* HfRu2Sb in P4/mmm: r2SCAN phonon-induced electrical resistivity parallel to the basal plane at 300 K 99.52 μΩ-cm, c-axis ρe-ph at 300 K 26.81 μΩ-cm, electron-phonon mass enhancement parameter λ 0.503, 300 K electron mean free path 4.472 nm
* hexagonal lutetium in #194: MS2 density of electronic states g(E) within roughly 0.2 eV on either side of the Fermi level 1.664 states/eV per atom, ⟨vF⟩ 3.000 10⁵ m/s
* rhombohedral Ti3La4O12 in #148: DD-RSH-CAM calculated energy gap 5.6 eV; vs expt.: band gap 3.9 eV (powder, diffuse reflectance)
* rhombohedral Al3CoTa2 in #166, at 7.5 GPa: HSE06 calculated energy gap 0.0 eV
* tetragonal RhIr in #123: r²SCAN+rVV10 V/N 14 Å^3/atom
* tetragonal Al5CuHf in #123: r2SCAN calculated density 5.454 g/cm3, mean distance to the closest neighbouring atom 2.593 Å, unit-cell edge length a 4.093 Å, c 6.850 Å, mean Cu-site bond distance (CN = 8) 2.477 Å
* hexagonal LaCsTe2 in #194: PBEsol Debye characteristic temperature from elastic data 156.5 K
* tetragonal CuSrSeF in #129, +1% uniaxial strain along [110]: PET-OMAD-S (machine-learned potential) (remark: without LO-TO splitting) top zone-centre optical mode 298 cm⁻¹
* tetragonal Rh2IrHf in #123: PET-OMAD-S (machine-learned potential) G_VRH 128.3 GPa, Young's modulus E in the Hill approximation 327.6 GPa, second-order elastic constant C11 357.0 GPa, second-order elastic constant C12 195.1 GPa, second-order elastic constant C13 180.7 GPa, second-order elastic constant C33 370.7 GPa
* cubic magnesium indium selenide in #227: evGW0@r²SCAN calculated Eg^dir 2.016 eV
* hexagonal InZrSc in #194: MS1 V/N 23 Å^3/atom
* La2AlInO6 in R-3: SevenNet-0 (machine-learned potential) (remark: doubtful: the cell is unstable against strain in DFT) G_VRH 49.80 GPa, Young's modulus E in the Hill approximation 134.4 GPa, ν (Hill average) 0.349, polycrystalline P-wave velocity 5.663 km/s, transverse sound velocity vt of the polycrystalline aggregate 2.728 km/s, Debye characteristic temperature from elastic data 390.4 K